Computed values

Within GGA-PBEsol, InAlN2 (P3m1) (-1% uniaxial strain along [0001]) is found to have a mean ε_trans of 0.268 %.

ZnCdTe₂ (Cm) (-3% biaxial strain parallel to (001)) was studied in r²SCAN, where its electron band mass equals 0.11 mₑ.

Sc₂Ge₂Se₅ (P-3m1) was studied in HSE, where its calculated bandgap equals 1.27 eV.

Al₂GaN₃ (P3m1) (uniaxially strained by +3% along [0001]) was studied in GGA-PBEsol, where its mean ε_trans equals -0.442 %.

Mg2SnGeO6 (Cm) (-0.5% biaxial strain in the (100) plane) was studied in WC, where its calculated bandgap equals 0.27 eV.

Within GGA-PBEsol, NbInPb₂O₆ (P4/mmm) is found to have a cell volume per atom of 13.7 Å3/atom.

BaSrMgReO6 (F-43m) (+1.5% uniaxial strain along [001]) was studied in r²SCAN, where its net spin moment equals 0.10 μB/atom.

Within GGA-PBEsol, Pt₂Ni₂Mo₃W (Pmm2) is found to have a density of states N(E) averaged over approximately E_F ± 0.2 eV of 0.803 states/eV per atom.

PdK₂Cl₄ (P4/mmm) (+1.2% biaxial strain parallel to (100)) was studied in PET-OMAD-S (machine-learned potential), where its cell volume per atom equals 29.1 Å3/atom. Experimentally, unstrained PdK2Cl4 (P4/mmm) has a volume of 28.77 Å³/atom (diffraction).

Al₂GaIn₂P₅ (Cm) was studied in GGA-PBE, where its shortest bond length from P to its first coordination sphere equals 2.378 Å and its distance from P to its farthest first-shell neighbor equals 2.576 Å.

A free-standing 2D crystal of Bi₄PbSnTe₈ was studied in r²SCAN (remark: doubtful), where its electron affinity (EA) equals 5.21 eV.

wurtzite InN (P6₃mc) (biaxially strained by +3% in the (10-10) plane, cell otherwise fixed) was studied in SevenNet-l3i5+D3(BJ) (machine-learned potential), where its strain energy equals 25.03 meV atom⁻¹ and its ⟨σ_∥⟩ (tension positive) equals 8.012 GPa.